Computed values

Compound; Symmetry; Case; Theory; Remark; Result; expt.
BaAl2TiO6; P4/mmm, No. 123; -; PBE; -; "volumetric mass density 5.240 g cm⁻³; average nearest-neighbor distance 2.002 angstrom; a-axis length 3.769 angstrom; cell parameter along the c axis 7.478 angstrom; average distance from the Ti site to its 12 nearest neighbors 2.522 angstrom"; -
TiTaCSn; P3m1, No. 156; -; PBEsol; -; "volumetric mass density 8.322 g cm⁻³; average nearest-neighbor distance 2.321 angstrom; a-axis length 3.224 angstrom; cell parameter along the c axis 15.94 angstrom; average Ti-site bond length (first coordination sphere) 2.789 angstrom"; -
TiSnSi2O8; Pmmm, No. 47; -; PBEsol; -; "volumetric mass density 5.033 g cm⁻³; average nearest-neighbor distance 1.848 angstrom; a-axis length 2.882 angstrom; b-axis lattice constant 6.301 angstrom; cell parameter along the c axis 6.372 angstrom; average distance from the Ti site to its 6 nearest neighbors 1.923 angstrom"; -
cadmium chromium sulfide thiospinel; -; +2.25% (001) biaxial strain; PBE; -; "volumetric mass density 4.109 g cm⁻³; average nearest-neighbor distance 2.434 angstrom; shortest Cd nearest-neighbour distance 2.540 angstrom; distance from Cd to its farthest first-shell neighbor 2.540 angstrom; out-of-plane strain normal to (001) -2.768 %"; unstrained CdCr2S4 (spinel, Fd-3m): density = 4.259 g/cm³ (theoretical density of fully dense material)
NaLiSb2F12; R-3m, No. 166; -; PBE; -; "volumetric mass density 3.010 g cm⁻³; average nearest-neighbor distance 1.951 angstrom; a-axis length 5.752 angstrom; cell parameter along the c axis 28.96 angstrom; average distance from the Sb site to its 6 nearest neighbors 1.917 angstrom"; -
CdCu3S4; P3m1; -; PBE; -; "volumetric mass density 4.571 g cm⁻³; average nearest-neighbor distance 2.300 angstrom; a-axis length 3.774 angstrom; cell parameter along the c axis 12.70 angstrom; average distance from the Cu site to its 4 nearest neighbors 2.287 angstrom"; -
9R-barium manganite; -; -; PBEsol; not the ground state; "volumetric mass density 6.224 g cm⁻³; average nearest-neighbor distance 2.086 angstrom; a-axis length 5.648 angstrom; cell parameter along the c axis 20.88 angstrom; shortest interatomic distance involving Mn 1.892 angstrom"; "a = 5.663, c = 20.955 Å (diffraction); BaMnO3 (β, hexagonal, P63/mmc): density = 6.11 g/cm³ (X-ray density)"
RuNi3Si4; Pm; -; PBE; -; "volumetric mass density 6.415 g cm⁻³; average nearest-neighbor distance 2.325 angstrom; a-axis length 5.446 angstrom; b-axis lattice constant 3.068 angstrom; cell parameter along the c axis 6.034 angstrom; conventional-cell β 90.14 degrees"; -
PbHgSTe; R3m, No. 160; -; PBEsol; -; "volumetric mass density 7.011 g cm⁻³; average nearest-neighbor distance 2.762 angstrom; a-axis length 4.263 angstrom; cell parameter along the c axis 25.61 angstrom; average distance from the Pb site to its 4 nearest neighbors 3.061 angstrom"; -
KYSTe; R3m, No. 160; -; PBE; -; "volumetric mass density 3.881 g cm⁻³; average nearest-neighbor distance 2.996 angstrom; a-axis length 4.252 angstrom; cell parameter along the c axis 23.59 angstrom; average distance from the Y site to its 6 nearest neighbors 2.942 angstrom"; -
Ga2AlAs3; P3m1, No. 156; -; LDA; -; "volumetric mass density 4.867 g cm⁻³; average nearest-neighbor distance 2.433 angstrom; a-axis length 3.978 angstrom; cell parameter along the c axis 9.740 angstrom; average distance from the As site to its 4 nearest neighbors 2.436 angstrom"; -
cubic PbTiO3; Pm-3m; -; PBE; -; "volumetric mass density 8.051 g cm⁻³; average nearest-neighbor distance 2.149 angstrom; a-axis length 3.969 angstrom; average distance from the Pb site to its 12 nearest neighbors 2.806 angstrom"; "a = 3.96 Å (cubic perovskite); PbTiO3 (P4mm): density = 7.9 g/cm³ (single crystal)"
ReW3Se4Te4; P3m1, No. 156; -; r2SCAN+rVV10; -; "volumetric mass density 9.352 g cm⁻³; average nearest-neighbor distance 2.596 angstrom; a-axis length 3.428 angstrom; cell parameter along the c axis 27.29 angstrom; average distance from the Re site to its 6 nearest neighbors 2.604 angstrom"; -
WTiSi4; C2/m, No. 12; -; LDA; -; "volumetric mass density 7.107 g cm⁻³; average nearest-neighbor distance 2.602 angstrom; a-axis length 8.542 angstrom; b-axis lattice constant 3.162 angstrom; cell parameter along the c axis 6.420 angstrom; conventional-cell β 112.0 degrees"; -
lithium indium diselenide (LiInSe2); P4/mmm, No. 123; -; PBE; -; "volumetric mass density 5.264 g cm⁻³; average nearest-neighbor distance 2.739 angstrom; a-axis length 4.013 angstrom; cell parameter along the c axis 5.478 angstrom; shortest interatomic distance involving In 2.739 angstrom"; LiInSe2 (orthorhombic, Pna21): density = 4.47 g/cm³
YGaN2; P4/mmm, No. 123; -; PBEsol; -; "volumetric mass density 6.231 g cm⁻³; average nearest-neighbor distance 2.304 angstrom; a-axis length 3.285 angstrom; cell parameter along the c axis 4.608 angstrom; average distance from the Y site to its 6 nearest neighbors 2.317 angstrom"; -
MgLiBi; F-43m, No. 216; -; PBEsol; -; "volumetric mass density 5.878 g cm⁻³; average nearest-neighbor distance 2.804 angstrom; a-axis length 6.475 angstrom; average distance from the Li site to its 8 nearest neighbors 2.804 angstrom"; a = 6.75 Å (295 K, powder X-ray diffraction)
HfWMoC2; R3m, No. 160; -; PBE; -; "volumetric mass density 12.56 g cm⁻³; average nearest-neighbor distance 2.160 angstrom; a-axis length 3.162 angstrom; cell parameter along the c axis 22.10 angstrom; average distance from the Hf site to its 3 nearest neighbors 2.237 angstrom"; -
cubic perovskite CsCaF3; Pm-3m; +2% biaxial strain in the (001) plane; PBE; -; "volumetric mass density 3.850 g cm⁻³; average nearest-neighbor distance 2.494 angstrom; shortest F nearest-neighbour distance 2.269 angstrom; distance from F to its farthest first-shell neighbor 2.338 angstrom; out-of-plane strain normal to (001) -0.986 %"; -
MgZn2S3; Cm, No. 8; ordered variant in Cm; r2SCAN; -; "volumetric mass density 3.387 g cm⁻³; average nearest-neighbor distance 2.349 angstrom; a-axis length 6.704 angstrom; b-axis lattice constant 11.62 angstrom; cell parameter along the c axis 6.708 angstrom; conventional-cell β 109.4 degrees"; -
InGa2Sb3; Imm2, No. 44; -; r2SCAN; -; "volumetric mass density 5.552 g cm⁻³; average nearest-neighbor distance 2.684 angstrom; a-axis length 4.433 angstrom; b-axis lattice constant 13.30 angstrom; cell parameter along the c axis 6.285 angstrom; average distance from the Sb site to its 4 nearest neighbors 2.719 angstrom"; -
SrHg2SnO5; P3m1, No. 156; -; r2SCAN+D3(BJ); -; "volumetric mass density 9.233 g cm⁻³; average nearest-neighbor distance 2.354 angstrom; a-axis length 3.482 angstrom; cell parameter along the c axis 11.78 angstrom; average distance from the Sr site to its 6 nearest neighbors 2.508 angstrom"; -
YPt3B; R-3m; -; PBEsol; -; "volumetric mass density 14.45 g cm⁻³; average nearest-neighbor distance 2.302 angstrom; a-axis length 6.413 angstrom; cell parameter along the c axis 6.633 angstrom; average distance from the Pt site to its 2 nearest neighbors 2.156 angstrom"; -
MnSe2; Pa-3; spins alternating (111) planes; PBE; -; "volumetric mass density 6.783 g cm⁻³; average nearest-neighbor distance 2.452 angstrom"; -